CuIn2AsS2 in I-4m2 | DFT (r2SCAN) | shear modulus: 27 GPa | Young's modulus: 70 GPa
TaNbO5 in Cc | r²SCAN+rVV10 | net magnetic moment: 0.00 μB/atom
2H-LiTaS2 | DFT (r2SCAN) | calculated band gap: 0.96 eV
Cs2NaCeF6 in Fm-3m, vacancy: Na | r²SCAN, with the LDA for the positron, unrelaxed | positron lifetime with Na missing: 235 ps
orthorhombic silicon disulfide | DFT (r2SCAN) | formation energy: -0.76 eV/atom; vs experiment: formation enthalpy = -250 kJ/mol (298 K, thermochemical tables)
NaGdTi16Ge14O48 in R3 | r²SCAN+U+rVV10 (remark: the magnetic order is undecided) | net magnetic moment: 0.09 μB/atom
CoPt in P63/mmc | DFT (r2SCAN) | density: 15.72 g/cm³ | cohesive energy: 5.29 eV/atom | states at Fermi level: 0.724 per eV per atom; vs experiment: CoPt (phase not stated): density = 15.74 g/cm³ (annealed, partially ordered)
Bi5TiSi5BO21 in P1 | B3LYP | calculated least direct gap: 4.30 eV | density: 5.98 g/cm³
HfNiGe(101) surface in Pnma, nonmagnetic calculation | DFT (r2SCAN) | surface energy: 2.04 J/m2
Ti2Si in P63/mmc | DFT (r2SCAN) | volume: 15.0 Å³/atom
MoIrPt2 in C2/m | DFT (r2SCAN) | density: 18.84 g/cm³ | cohesive energy: 6.30 eV/atom | states at Fermi level: 0.619 per eV per atom
Cs2Rb2Ge4Ta2O15 in C2 | DFT (r2SCAN) | mean surface energy of the equilibrium shape: 0.37 J/m² | share of the equilibrium shape on its main form of face: 71 % | flatness of the equilibrium shape: 4.47
Ti7N8 in Cmmm | DFT (r2SCAN) | bulk modulus: 265 GPa
Zn9Se8Cl2(001) surface in P-4m2, against: water | band alignment (HSE06, as a correction to r²SCAN+rVV10) | margin for making hydrogen at pH 7 by HSE06: -0.30 eV | margin for making oxygen at pH 7 by HSE06: 1.71 eV | limiting margin for splitting neutral water by HSE06: -0.30 eV
Y5Rh2Bi in I4/mcm | DFT (r2SCAN) (remark: the magnetic order is undecided) | largest atomic moment: 0.04 μB | magnetisation: 0.02 T | size of the spin polarisation at Fermi level: 4 %
Ir7PtB8Br in Pmmn | DFT (r2SCAN) | net magnetic moment: 0.00 μB/atom
CaNdNiTaO6 in Pc | PBE0 (remark: 4f moments left out) | largest atomic moment: 1.72 μB | magnetisation: 0.00 T | lead of parallel spins over the best other order: -5 meV per magnetic atom
Pt3InSn5 in C2/m | DFT (r2SCAN) | density: 10.94 g/cm³ | energy above competing phases: 33 meV/atom | cohesive energy: 4.43 eV/atom | states at Fermi level: 0.22 per eV per atom
Sr3CaTa2O9 in P21/c | DFT (r2SCAN) | bulk modulus: 140 GPa
ScZrTi2N4 in R-3m | DFT (r2SCAN) | volume: 10.5 Å³/atom
Cu4CoIn3Te8 in P-4 | revTPSS | calculated band gap: 0.00 eV
BeSiB2N4 in Pmn21 | DFT (r2SCAN) | formation energy: -1.23 eV/atom
Mg2RuCl6 in R-3 | r²SCAN+rVV10 | density: 3.18 g/cm³ | energy above competing phases: 41 meV/atom | cohesive energy: 3.69 eV/atom
CoWN2 in P63/mmc | DFT (r2SCAN) | bulk modulus: 288 GPa
CsTa3S6 in P63/mcm | DFT (r2SCAN) | bulk modulus: 43 GPa
Hg2In8SnSe3S13 in R3m | r²SCAN+rVV10 | shear modulus: 23 GPa | Young's modulus: 61 GPa
SrY3Si8CN13 in P3 | DFT (r2SCAN) | shear modulus: 110 GPa | Young's modulus: 274 GPa
zirconium mononitride(10-10) surface in P63/mmc | DFT (r2SCAN) | adsorption energy of whole CH4 in r2SCAN: -0.17 eV
LiBiO2(OH)2(100) surface in C2/c | r²SCAN+rVV10 | ionization energy: 6.68 eV
HfTe in I41md, (114) surface | r²SCAN+rVV10 | surface energy: 1.36 J/m2
Sr2Th3Ge3C in P63/mcm | DFT (r2SCAN) (remark: with spin-orbit coupling) | energy above competing phases: 42 meV/atom
Hf3Cu2Ag in Fd-3m | DFT (r2SCAN) | volume: 17.6 Å³/atom